DFT results

## Gd2CuPtAl8Ge4 (space group C2/m)
PBEsol results
mean atomic volume: 19.0 Å3/atom

## Ba4BiI5 (space group Immm)
PET-OMAD-S (machine-learned potential) results
mean atomic volume: 47.5 Å3/atom

## cubic KO₆RbU₂ (space group Fm3̄m, #225)
LDA+U results
mean atomic volume: 15.7 Å3/atom

## tetragonal BFe₅Ge₂ (space group I4/mcm, #140), biaxial ε∥ = +3%, (100) plane
r2SCAN results
mean atomic volume: 11.8 Å3/atom

## trigonal AuPt₂Sr₆ (space group P3̄1m, #162)
MS-PBEl results
mean atomic volume: 40.2 Å3/atom

## hexagonal MnSb₃Zr₅ (space group P6₃/mcm, #193), antiferromagnetic order between adjacent (0001) planes
PBEsol results
mean atomic volume: 20.2 Å3/atom

## tetragonal Au₂BaMg₂ (space group I4/mmm, #139), uniaxial strain ε = -0.75% along [001]
PET-OMAD-S (machine-learned potential) results
mean atomic volume: 24.4 Å3/atom

## monoclinic C₁₀H₂Cl₂O₂S₂ (space group P2₁/c, #14), under 8 GPa pressure
rVV10 results
mean atomic volume: 10.9 Å3/atom
experiment: C10H2Cl2O2S2 (P21/c) at ambient pressure: volume 14.55 Å³/atom (100 K, diffraction)

## orthorhombic InPd₂SbTi₂ (space group Ama2, #40), under 2.5 GPa pressure
PBEsol results
mean atomic volume: 18.9 Å3/atom

## SiGeC2 (space group P3m1), at 2 GPa
HSE06 results
mean atomic volume: 10.9 Å3/atom

## tetragonal GaNi₆Ti (space group P4/mmm, #123)
PBEsol results
mean atomic volume: 11.1 Å3/atom

## orthorhombic lead zirconate (space group Amm2, #38)
PBEsol results
mean atomic volume: 14.5 Å3/atom
experiment: volume 14.36 Å³/atom (diffraction)

## Ba2Ag2Zn4GaPb (space group C2), -2.4% uniaxial strain along [010]
PBEsol results
mean atomic volume: 22.9 Å3/atom

## NbSnPtTe6 (space group R3), +2% biaxial strain in the (0001) plane
rVV10 results
mean atomic volume: 31.1 Å3/atom

## orthorhombic C₂Cl₄N₃P (space group Cmcm, #63), uniaxial strain ε = -2% along [001]
PET-OMat-S+D3(BJ) (machine-learned potential) results
mean atomic volume: 19.2 Å3/atom

## hexagonal Al₄C₄Si (space group P6₃mc, #186)
r2SCAN-L results
mean atomic volume: 11.1 Å3/atom
experiment: volume 11.20 Å³/atom (298 K, diffraction)

## trigonal Ba₃Fe₂S₉Sr (space group P3m1, #156)
r2SCAN results
remark: not the ground state
mean atomic volume: 25.7 Å3/atom

## MgSn2CdTe4 (space group P2/m)
PET-MAD-S 1.6 (machine-learned potential) results
mean atomic volume: 29.9 Å3/atom

## MnPdPtO6 (space group P-31c), spins alternating (0001) planes
rev-vdW-DF2 results
mean atomic volume: 11.3 Å3/atom

## CdSc2SiO6 (space group R3)
r2SCAN results
mean atomic volume: 10.8 Å3/atom

## monoclinic FeRe (space group C2/m, #12)
WC results
mean atomic volume: 12.4 Å3/atom

## monoclinic CrMn₆Mo₂Si₃ (space group C2/m, #12)
r2SCAN results
mean atomic volume: 11.5 Å3/atom

## CsCl-type PdTi, under 2.5 GPa pressure
r2SCAN-L results
mean atomic volume: 15.6 Å3/atom
experiment: PdTi (Pm-3m) at ambient pressure: volume 16.08 Å³/atom (diffraction)

## Cs4K2SbP (space group P-6m2)
r2SCAN results
mean atomic volume: 46.7 Å3/atom

## orthorhombic copper indium diselenide (space group Ima2, #46), C2-ordered
PET-OMat-S (machine-learned potential) results
mean atomic volume: 25.3 Å3/atom
experiment: CuInSe2 (I-42d): volume 24.30 Å³/atom (293 K, diffraction)

## BeAl2SiN4 (space group I-42m)
PET-OMat-S (machine-learned potential) results
mean atomic volume: 9.6 Å3/atom

## trigonal AlCu₃GaHf₂Ni (space group P3m1, #156)
r2SCAN results
mean atomic volume: 14.7 Å3/atom

## TiCo4Ge3 (space group I4/mmm)
PET-OMat-S (machine-learned potential) results
mean atomic volume: 12.4 Å3/atom

## hexagonal AuIn₄La₁₂Pd (space group P6̄2m, #189)
PBEsol results
mean atomic volume: 30.1 Å3/atom

## tetragonal Au₃NbPd₄ (space group I4/mmm, #139)
PET-OMat-S (machine-learned potential) results
mean atomic volume: 16.5 Å3/atom

## orthorhombic HgSe₂Te₂Zn₃ (space group Amm2, #38)
PBEsol results
mean atomic volume: 26.7 Å3/atom

## FeNi2Ga (space group P4/mmm), at 5 GPa
rVV10 results
mean atomic volume: 11.7 Å3/atom